DFT (PBEsol) run on Zr₂GeSiO₈ (P3, No. 143), -1.5% [112̄0] uniaxial strain finished: mean transverse strain = 0.424 %
SevenNet-l3i5 (machine-learned potential) run on cobalt aluminide (CoAl) (Pnma, No. 62) finished: volume = 12 Å³ per atom
mBJ run on BiAlO3 (R-3c) finished: computed smallest direct gap = 3.474 eV
SevenNet-0 (machine-learned potential) run on Ba2PdHgO4 (P4/mmm) finished: formation energy = -1.6 eV per atom
DFT-LDA run on ordered Mg₀.₅Zn₀.₅Cl₂ (P4̄m2, No. 115), +2% [110] uniaxial strain, lateral dimensions fixed finished: energy relative to the unstrained cell = 1.177 meV/atom, uniaxial stress, positive in tension = 0.842 GPa
PET-OMat-S (machine-learned potential) run on intermetallic Sc₂Pd₂Pb (P4/mbm, No. 127) finished: formation energy = -0.8 eV per atom
PET-OMAD-S (machine-learned potential) run on rutile titanium dioxide (P4₂/mnm, No. 136) finished: energy relative to the Pnma structure = -33.32 meV/atom
DFT (PBE) run on ordered Ta₀.₅Nb₀.₅Co₃ (P6̄m2, No. 187), +1.5% [112̄0] uniaxial strain finished: lattice constant c = 4.133 Å, density = 10.81 g/cm³, mean distance to the nearest neighbour = 2.483 Å, shortest distance from Ta to its first shell of neighbours = 2.581 Å, longest distance from Ta to its first shell of neighbours = 2.621 Å, mean transverse strain = -0.409 %
DFT (PBE) run on InAlB2Sb4 (Cm) finished: density of states within about 0.2 eV of the Fermi level = 0.123 states/eV per atom
DFT (PBE) run on tantalum pentoxide (Ta₂O₅) (Cmmm, No. 65), +2% [010] uniaxial strain (remark: without LO-TO splitting) finished: highest zone-center phonon frequency = 797 cm⁻¹
PET-OMat-S+D3(BJ) (machine-learned potential) run on ordered InSe₀.₅S₀.₅ (P6₃mc, No. 186) (remark: without LO-TO splitting) finished: highest zone-center phonon frequency = 269 cm⁻¹
DFT (PBE) run on calcium tin selenide (CaSnSe₂) (R3̄m, No. 166), biaxial ε∥ = +0.75%, (112̄0) plane finished: mean electron effective mass = 0.20 electron masses
DFT (PBEsol) run on ordered Cs₀.₅K₀.₅Cl (R3̄m, No. 166), pressurized to 6 GPa finished: volume = 28 Å³ per atom
SevenNet-l3i5 (machine-learned potential) run on sphalerite zinc telluride (remark: without LO-TO splitting) finished: highest zone-center phonon frequency = 169 cm⁻¹ [observed: highest zone-centre phonon = 177 cm⁻¹ (zinc blende, single crystal, 300 K, off-resonance Raman)]
DFT (r2SCAN) run on intermetallic VW (Pm3̄m, No. 221) finished: density of states within about 0.4 eV of the Fermi level = 0.747 states/eV per atom
DFT (r2SCAN) run on HfGeSiO₆ (P2, No. 3) (remark: doubtful) finished: hole mass (harmonic mean over directions) = 2.577 m_e
DFT-LDA run on wurtzite gallium phosphide (P6₃mc, No. 186), biaxial ε∥ = +1.5%, (0001) plane finished: mean electron effective mass = 0.16 electron masses [observed: GaP (F-43m): electron mass = 0.25 m_e (n-type, cyclotron mass, B along [100], pulsed-field cyclotron resonance)]
DFT (PBE) run on Nb5MoN6 (P-6m2) finished: density of states within about 0.4 eV of the Fermi level = 0.195 states/eV per atom
DFT (PBEsol) run on lead titanium zirconium oxide (Pb₂TiZrO₆) (P4/mcc, No. 124) finished: formation energy = -2.4 eV per atom
B3LYP run on Al₂NP (P3m1, No. 156), same cell size and shape as Ga₂NP finished: computed smallest direct gap = 0.864 eV
DFT (PBE) run on Bi4Se3Te3, sheet finished: mean distance to the nearest neighbour = 2.981 Å, height between the outermost atoms = 7.441 Å, lattice constant a = 4.310 Å, lattice constant b = 7.467 Å, mean distance from the Se site to its first shell of neighbours = 3.018 Å
DFT (r2SCAN) run on WMoSe4, sheet finished: computed smallest direct gap = 1.570 eV
DFT (PBEsol) run on Hf2GeSiO8 (I-4m2), +4.5% shear strain between [110] and [001] finished: mean electron effective mass = 0.56 electron masses
DFT (PBE) run on lead titanium antimonide (PbTiSb₂) (R3m, No. 160), -3.6% [0001] uniaxial strain finished: computed band gap = 0.0 eV